{"compound": "orthorhombic Y2GeAs", "space_group": "Cmcm, no. 63", "method": "r2SCAN", "V/N [Å³/atom]": 24}
{"compound": "orthorhombic ZnS (zinc sulfide)", "space_group": "C222, no. 21", "method": "rVV10", "V/N [Å³/atom]": 18, "expt.": "ZnS (4-layer polytype, P63mc): volume 19.81 Å³/atom (diffraction)"}
{"compound": "orthorhombic TaPt2Ni", "space_group": "Pmmn, no. 59", "method": "PBEsol", "V/N [Å³/atom]": 14}
{"compound": "monoclinic Al5S6", "space_group": "C2/m, no. 12", "method": "PET-MAD-S 1.6 (machine-learned potential)", "V/N [Å³/atom]": 17}
{"compound": "BaSnGe", "space_group": "P2/c", "method": "r2SCAN", "V/N [Å³/atom]": 32}
{"compound": "tetragonal Sr2AlO4", "space_group": "I4/mmm, no. 139", "method": "MACE-MPA-0 (machine-learned potential)", "V/N [Å³/atom]": 13}
{"compound": "monoclinic InGaS2", "space_group": "P21/m, no. 11", "method": "HSE06", "V/N [Å³/atom]": 29}
{"compound": "tetragonal Ga2Sn2Bi", "space_group": "I4/mmm, no. 139", "method": "PET-OMat-S (machine-learned potential)", "V/N [Å³/atom]": 26}
{"compound": "monoclinic Mg2Zn3Al2", "space_group": "C2/m, no. 12", "method": "SevenNet-l3i5 (machine-learned potential)", "remark": "doubtful: it relaxed to a cell whose proportions differ from the given one's by over 8%", "V/N [Å³/atom]": 17}
{"compound": "orthorhombic CaNi2P4", "space_group": "Fddd, no. 70", "method": "r2SCAN+rVV10", "V/N [Å³/atom]": 16}
{"compound": "monoclinic Sr2HfBiO6", "space_group": "P21/c, no. 14", "method": "MACE-MPA-0 (machine-learned potential)", "V/N [Å³/atom]": 15}
{"compound": "monoclinic BaSbAs2", "space_group": "C2/m, no. 12", "method": "MACE-MPA-0 (machine-learned potential)", "V/N [Å³/atom]": 31}
{"compound": "CsCl-type CaHg", "method": "r2SCAN", "V/N [Å³/atom]": 27}
{"compound": "orthorhombic Y2Au", "space_group": "Pnma, no. 62", "method": "r2SCAN", "V/N [Å³/atom]": 26, "expt.": "volume 26.05 Å³/atom (293 K, diffraction)"}
{"compound": "monoclinic NbW3Ni4Ge4", "space_group": "Pm, no. 6", "method": "r2SCAN+rVV10", "V/N [Å³/atom]": 13}
{"compound": "Ti5In", "space_group": "Cmmm", "method": "PET-MAD-S 1.6 (machine-learned potential)", "V/N [Å³/atom]": 18}
{"compound": "cubic Cs2WBr6 (cesium hexabromotungstate(IV))", "space_group": "Fm-3m, no. 225", "method": "PBEsol", "V/N [Å³/atom]": 33, "expt.": "volume 34.34 Å³/atom (diffraction)"}
{"compound": "cubic Hf3ZrTi4Mn4Ru4", "space_group": "P-43m, no. 215", "method": "r2SCAN", "remark": "doubtful", "V/N [Å³/atom]": 15}
{"compound": "cubic NbRu2In", "space_group": "Fm-3m, no. 225", "method": "optPBE-vdW", "V/N [Å³/atom]": 16}
{"compound": "triclinic Ag3AuHg2O8", "space_group": "P-1, no. 2", "method": "PBEsol", "V/N [Å³/atom]": 13}
{"compound": "WPdSi", "space_group": "Pnma", "method": "PBEsol", "V/N [Å³/atom]": 14}
{"compound": "V3Se4", "space_group": "C2/m", "method": "PBEsol", "remark": "not the ground state", "V/N [Å³/atom]": 17, "expt.": "volume 18.24 Å³/atom (diffraction)"}
{"compound": "orthorhombic TaCoP", "space_group": "Pnma, no. 62", "method": "SevenNet-l3i5 (machine-learned potential)", "V/N [Å³/atom]": 13}
{"compound": "cubic AlIn3N4", "space_group": "Pm-3m, no. 221", "method": "PBEsol", "V/N [Å³/atom]": 12}